Simulation summary

[DFT-PBEsol] CdGdCsSe3 (Cmcm): lattice constant a = 4.258 Å, lattice constant b = 15.824 Å, lattice constant c = 11.041 Å; vs observed: a = 4.278, b = 15.832, c = 11.155 Å (153 K, diffraction, on the paper's own axes)
[HSE06+D3] Re3B (Cmcm): lattice constant a = 2.858 Å, lattice constant b = 9.236 Å, lattice constant c = 7.193 Å; vs observed: a = 2.89, b = 9.313, c = 7.258 Å (diffraction, on the paper's own axes)
[rVV10] cubic double perovskite WZnBa2O6: lattice constant a = 8.220 Å; vs observed: a = 8.118 Å (powder XRD)
[revTPSS] hcp Co: lattice constant a = 2.455 Å, lattice constant c = 3.973 Å; vs observed: a = 2.51 Å (hcp, 298 K)
[DFT-PBE] CaNb2O6 (Pbcn): lattice constant a = 15.085 Å, lattice constant b = 5.917 Å, lattice constant c = 5.242 Å; vs observed: a = 14.981, b = 5.749, c = 5.224 Å (powder, X-ray diffraction, on the paper's own axes)
[DFT-PBEsol] AuTeI (P2_1/c): lattice constant a = 7.239 Å, lattice constant b = 7.678 Å, lattice constant c = 7.316 Å, cell angle β = 105.91 degrees; vs observed: a = 7.313, b = 7.624, c = 7.255 Å (crystal structure determination, on the paper's own axes)
[r²SCAN0] magnesite (MgCO3) (R-3c): lattice constant a = 4.604 Å, lattice constant c = 14.885 Å; vs observed: a = 4.633, c = 15.016 Å (magnesite, synthetic)
[PBE0] ZnHoCsTe3 (Cmcm): lattice constant a = 4.412 Å, lattice constant b = 17.195 Å, lattice constant c = 11.658 Å; vs observed: a = 4.376, b = 16.721, c = 11.582 Å (153 K, X-ray diffraction, on the paper's own axes)
[B3LYP] FeV2O4 (Fd-3m): lattice constant a = 8.547 Å; vs observed: a = 8.46 Å (spinel, X-ray diffraction)
[MS2] Na6Si3OS8 (P2_1/c): lattice constant a = 6.792 Å, lattice constant b = 14.294 Å, lattice constant c = 17.440 Å, cell angle β = 111.92 degrees
[revPBE+D3] TbFeO3 (Pnma): lattice constant a = 5.649 Å, lattice constant b = 7.618 Å, lattice constant c = 5.282 Å; vs observed: a = 5.598, b = 7.642, c = 5.329 Å (powder XRD, on the paper's own axes)
[PBE+D3] Au2Lu (I4/mmm): lattice constant a = 3.627 Å, lattice constant c = 8.897 Å; vs observed: a = 3.623, c = 8.875 Å (MoSi2 type)
[B3LYP] Co3S4 (Fd-3m): lattice constant a = 9.699 Å; vs observed: a = 9.406 Å (spinel)
[vdW-DF-cx] ZrSiS (P4/nmm): lattice constant a = 3.536 Å, lattice constant c = 8.039 Å; vs observed: a = 3.546, c = 8.055 Å (tetragonal layered)
[revPBE+D3] SbAs (R3m): lattice constant a = 4.030 Å, lattice constant c = 10.308 Å; vs observed: a = 4.066, c = 10.889 Å (single crystal, 295 K, single-crystal X-ray diffraction)
[SCAN] α-VNaO3: lattice constant a = 10.566 Å, lattice constant b = 9.329 Å, lattice constant c = 5.857 Å, cell angle β = 109.74 degrees; vs observed: a = 10.543, b = 9.458, c = 5.876 Å (powder XRD, on the paper's own axes)